Simulation summary

PET-OMAD-S (machine-learned potential) run on Mo2SiGe (Pmmm) (remark: without LO-TO splitting) finished: highest zone-center phonon frequency = 355 cm⁻¹
r2SCAN run on AgCu2I4 (P-42m, No. 111), +2.4% biaxial strain in the (001) plane, other dimensions held (remark: without LO-TO splitting) finished: highest zone-center phonon frequency = 142 cm⁻¹
r2SCAN run on MgSeO4 (I-4), +1.5% biaxial strain in the (001) plane (remark: without LO-TO splitting) finished: highest zone-center phonon frequency = 916 cm⁻¹
SevenNet-l3i5 (machine-learned potential) run on Ru2NiAl3 (P4/mmm, No. 123) (remark: without LO-TO splitting) finished: highest zone-center phonon frequency = 360 cm⁻¹
EAM (force field) run on TiPt4Al (Cmmm, No. 65) (remark: doubtful: it relaxed to a cell whose proportions differ from the given one's by over 8%; without LO-TO splitting) finished: highest zone-center phonon frequency = 303 cm⁻¹
r2SCAN run on Hf2CSb (P6_3/mmc, No. 194) (remark: without LO-TO splitting) finished: highest zone-center phonon frequency = 558 cm⁻¹
rVV10 run on 1T-hafnium(IV) selenide (P-3m1, No. 164) (remark: without LO-TO splitting) finished: highest zone-center phonon frequency = 206 cm⁻¹
r2SCAN run on InGa2AlO6 (R-3) (remark: without LO-TO splitting) finished: highest zone-center phonon frequency = 700 cm⁻¹
r²SCAN+rVV10 run on TiWS2Te2 (P-6m2, No. 187), +2% uniaxial strain along [11-20] (remark: without LO-TO splitting) finished: highest zone-center phonon frequency = 367 cm⁻¹
r2SCAN run on MoGe (Pm-3m, No. 221), on the lattice of MoSi (remark: without LO-TO splitting) finished: highest zone-center phonon frequency = 237 cm⁻¹
r2SCAN run on ThCr2Si2-type LaCo2P2 (I4/mmm) (remark: without LO-TO splitting) finished: highest zone-center phonon frequency = 374 cm⁻¹ [measured: highest zone-centre phonon 347.6 cm⁻¹ (single crystal, Raman)]
r2SCAN run on rhombohedral elemental antimony (R-3m, No. 166), +1% biaxial strain in the (11-20) plane (remark: without LO-TO splitting) finished: highest zone-center phonon frequency = 159 cm⁻¹ [measured: unstrained Sb (R-3m): highest zone-centre phonon 155.8 cm⁻¹ (single crystal, 7 K, femtosecond pump-probe reflectivity)]